First-principles data

r2SCAN+D4 gives alpha-MnS (space group Fm-3m) a volume per atom of 17.0 Å³/atom. Experiment gives it a volume of 17.82 Å³/atom (diffraction).

r2SCANh gives Mn$_{2}$ZnAs$_{2}$ (space group P$\bar{3}$m1) a volume per atom of 20.0 Å³/atom. When it is measured, the volume is 19.13 Å³/atom (diffraction).

r2SCAN+D4 gives chalcopyrite copper aluminum disulfide a volume per atom of 18.1 Å³/atom. In the lab, CuAlS2 (I-42d) shows a volume of 18.38 Å³/atom (diffraction).

LAK predicts that TlSe-type thallium monosulfide has a volume per atom of 28.8 Å³/atom. When TlS (I4/mcm) is measured, the volume is 25.76 Å³/atom (diffraction).

B3LYP predicts that 6H-perovskite Ba$_{3}$ZnSb$_{2}$O$_{9}$ has a volume per atom of 14.9 Å³/atom. As measured, it has a volume of 14.29 Å³/atom (diffraction).

RPBE predicts that zircon-type ScPO4 (space group I41/amd) has a volume per atom of 11.2 Å³/atom. When ScPO4 (I41/amd) is measured, the volume is 10.50 Å³/atom (diffraction).

r2SCAN0 predicts that Na3MoO4Cl (space group P4/nmm) has a volume per atom of 16.2 Å³/atom. As measured, it has a volume of 16.66 Å³/atom (296 K, diffraction).

vdW-DF2 gives Fe4O5 (space group Cmcm) a volume per atom of 10.5 Å³/atom. Experiment gives Fe4O5 (Cmcm) a volume of 9.94 Å³/atom (diffraction).

r2SCAN predicts that tetragonal CsPb$_{2}$Br$_{5}$ has a volume per atom of 35.3 Å³/atom.

r2SCAN gives RbInS$_{2}$ (space group C2/c) a volume per atom of 30.2 Å³/atom. Experimentally, it has a volume of 29.33 Å³/atom (diffraction).

HSE06+D3 predicts that HfRh3 (space group Pm-3m) has a volume per atom of 14.3 Å³/atom. In experiments on it, the volume is 14.96 Å³/atom (diffraction).

HSE06 gives YAg2 (space group I4/mmm) a volume per atom of 21.6 Å³/atom.